DFT results

Formula & Symmetry & Case & Theory & Remark & Result & lab value \\
\hline
HfSSe & R3m, no. 160 & uniaxial strain ε = +2% along [1$\bar{1}$00] & PBE0 & - & computed min. direct gap 1.716 eV & - \\
TaNbSe$_5$ & Pm, no. 6 & with the lattice vectors of TaNbS$_5$ & DFT (PBE) & - & DOS within ~0.2 eV of E$_F$ 0.476 states/eV per atom & - \\
YAg2InH8 & I-4 & - & DFT (PBEsol) & - & cell volume per atom 10.4 Å³ per atom & - \\
calcite (calcium carbonate) & - & - & DFT (PBE) & without LO-TO splitting & maximum zone-center phonon frequency (no LO-TO splitting) 1400 cm^-1 & CaCO3 (calcite, R-3c): highest zone-centre phonon 1440 cm⁻¹ (powder, film, micro-Raman) \\
Al$_4$TeSe$_2$S & P3m1, no. 156 & applied [1$\bar{1}$00]–[11$\bar{2}$0] shear of +1.5% & HSE06 hybrid DFT & - & computed min. direct gap 2.064 eV & - \\
In$_3$AlO$_6$ & R3, no. 146 & uniaxial strain ε = -2.4% along [0001] & DFT (PBE) & - & electron effective mass m* 0.20 m_0 & - \\
Pb4SSeTe2 & Pmm2 & ε_biax = +0.8% in the (001) plane & DFT (PBEsol) & - & computed electronic band gap 0.29 eV & - \\
Pd$_4$Ni$_3$ & R$\bar{3}$m, no. 166 & +1% biaxial strain parallel to (0001) & DFT (PBEsol) & - & DOS within ~0.2 eV of E$_F$ 1.617 states/eV per atom; spin polarization ratio near the Fermi energy -69.00 %; maximum local spin moment 0.919 μB; strain energy per atom 2.933 meV atom⁻¹; half-trace of the in-plane stress tensor (compression negative) 3.523 GPa & - \\